{"formula": "tetragonal MoZn8", "sg": "I4/mmm", "xc": "DFT-PBEsol", "remark": "without LO-TO splitting", "maximum zone-center phonon frequency (no LO-TO splitting) [1/cm]": 203}
{"formula": "6H-ZnS", "sg": "P63mc", "case": "at 4.5 GPa", "xc": "MACE-MPA-0 (machine-learned potential)", "V/N [Å³ per atom]": 19, "experimental value": "ZnS (4-layer polytype, P63mc) at ambient pressure: volume 19.81 Å³/atom (diffraction)"}
{"formula": "trigonal LaYGa2Zn2", "sg": "P-3m1", "xc": "DFT-HSE06", "DOS within ~0.2 eV of E_F [states/eV per atom]": 0.401}
{"formula": "tetragonal Ge5Si", "sg": "I-4m2", "xc": "DFT-HSE06", "calculated minimum direct band gap [eV]": 1.110}
{"formula": "trigonal CsSnTlCl6", "sg": "P312", "xc": "DFT-PBEsol", "compression modulus [GPa]": 12}
{"formula": "triclinic AgTlSnCl3F3", "sg": "P1", "xc": "DFT-PBEsol", "mean electronic dielectric constant ε_∞": 3.072, "long-wavelength index of refraction (isotropic average)": 1.753}
{"formula": "tetragonal Al2SiTe", "sg": "I-42d", "case": "shear strain of +0.75% between the [001] and [100] directions", "xc": "TM", "calculated band gap E_g [eV]": 1.0}
{"formula": "orthorhombic ordered Hg0.25Mg0.75Te0.5Se0.5", "sg": "Amm2", "xc": "DFT-PBEsol", "conduction-band effective mass [mₑ]": 0.10}
{"formula": "beta-plumbic oxide", "case": "uniaxially strained by +1.5% along [100], zero transverse strain", "xc": "DFT-PBEsol", "E_strained − E_unstrained [meV/atom]": 1.373, "axial stress under uniaxial loading (tensile positive) [GPa]": 2.049}
{"formula": "Mg2ZnO3", "sg": "P3m1", "case": "at 6 GPa", "xc": "DFT (LDA)", "calculated minimum direct band gap [eV]": 2.084}
{"formula": "monoclinic Na2TeBr4I2", "sg": "C2/m", "xc": "DFT (LDA)", "harmonic mean of the directional hole effective masses [mₑ]": 2.367}
{"formula": "orthorhombic Co4AlIn2Ge", "sg": "Pmmm", "xc": "optB88-vdW", "calculated band gap E_g [eV]": 0.0}
{"formula": "trigonal Ti2C (dititanium carbide)", "sg": "P-3m1", "xc": "DFT-HSE06", "V/N [Å³ per atom]": 13}
{"formula": "cubic Ni3SnN", "sg": "Pm-3m", "case": "(111) in-plane biaxial strain of +3%, no out-of-plane cell relaxation", "xc": "HISS", "frequency of the lowest Γ-point optical mode (negative values denote imaginary frequencies) [1/cm]": 62.52}
{"formula": "monoclinic V5Ni", "sg": "P2/m", "case": "+1% (001) biaxial strain", "xc": "DFT-PBEsol", "remark": "doubtful: it relaxed to a cell whose proportions differ from the given one's by over 8%; without LO-TO splitting", "maximum zone-center phonon frequency (no LO-TO splitting) [1/cm]": 300}
{"formula": "tetragonal TaRh2Ga", "sg": "I4/mmm", "xc": "vdW-DF-C09", "V/N [Å³ per atom]": 15}
{"formula": "trigonal SnSe (tin(II) selenide)", "sg": "P3m1", "case": "constrained to the SnS lattice", "xc": "DFT-HSE06", "DOS within ~0.2 eV of E_F [states/eV per atom]": 0.072}
{"formula": "rhombohedral Sr2PtAu3", "sg": "R-3m", "xc": "DFT-HSE06", "remark": "without LO-TO splitting", "maximum zone-center phonon frequency (no LO-TO splitting) [1/cm]": 161}
{"formula": "cubic rubidium fluosilicate", "xc": "DFT-r2SCAN", "remark": "without LO-TO splitting", "maximum zone-center phonon frequency (no LO-TO splitting) [1/cm]": 733, "experimental value": "highest zone-centre phonon 732 cm⁻¹ (powder, infrared absorption in Nujol mull)"}
{"formula": "RbPdO6Br", "sg": "P312", "xc": "DFT-r2SCAN", "calculated minimum direct band gap [eV]": 1.941}
{"formula": "hexagonal Hf4AuSnN2", "sg": "P-6m2", "xc": "DFT (LDA)", "calculated band gap E_g [eV]": 0.0}
{"formula": "trigonal AlBNP", "sg": "P3m1", "case": "+1.5% (0001) biaxial strain", "xc": "DFT-r2SCAN", "E_strained − E_unstrained [meV/atom]": 6.944, "mean biaxial stress (tension positive) [GPa]": 6.471}
{"formula": "K2Na2TiTe4", "sg": "C222", "case": "+2% biaxial strain in the (100) plane", "xc": "MACE-MPA-0+D3(BJ) (machine-learned potential)", "remark": "without LO-TO splitting", "maximum zone-center phonon frequency (no LO-TO splitting) [1/cm]": 288}
{"formula": "monoclinic La2Ba2S3OCl2", "sg": "Pm", "xc": "MACE-MPA-0 (machine-learned potential)", "formation energy per atom [eV atom⁻¹]": -2.3}
{"formula": "YCuBC", "sg": "P4/nmm", "xc": "PET-OMat-S (machine-learned potential)", "compression modulus [GPa]": 138}
{"formula": "monoclinic Mg2SnHg3Se3Te3", "sg": "Cm", "xc": "DFT-PBEsol", "V/N [Å³ per atom]": 31}
{"formula": "HfLuB4", "sg": "Pmmm", "xc": "DFT-PBEsol", "DOS within ~0.2 eV of E_F [states/eV per atom]": 0.190, "Hill-averaged shear modulus G_H [GPa]": 222.8, "Hill-averaged Young's modulus [GPa]": 502.7, "Poisson's ratio (Voigt–Reuss–Hill average)": 0.128, "polycrystalline longitudinal elastic wave velocity v_l [km s⁻¹]": 6.986, "transverse sound velocity v_t of the polycrystalline aggregate [km s⁻¹]": 4.563}
{"formula": "orthorhombic RbNa2H3", "sg": "Immm", "case": "uniaxial [001] strain of +1.5%", "xc": "PET-MAD-S 1.6 (machine-learned potential)", "remark": "without LO-TO splitting", "maximum zone-center phonon frequency (no LO-TO splitting) [1/cm]": 876}
{"formula": "LiK2BiF6", "sg": "R-3", "xc": "DFT-r2SCAN", "remark": "doubtful", "harmonic mean of the directional hole effective masses [mₑ]": 2.979}
{"formula": "LaScAu2Ga2", "sg": "C2/m", "xc": "DFT-PBEsol", "V/N [Å³ per atom]": 20}
{"formula": "monoclinic GaAlS2Se", "sg": "Cm", "xc": "rVV10", "transverse sound velocity v_t of the polycrystalline aggregate [km s⁻¹]": 2.545, "elastic Debye temperature θ_D [K]": 294.3}
{"formula": "hexagonal BaPdO3", "sg": "P6_3/mmc", "xc": "DFT-PBEsol", "conduction-band effective mass [mₑ]": 0.96}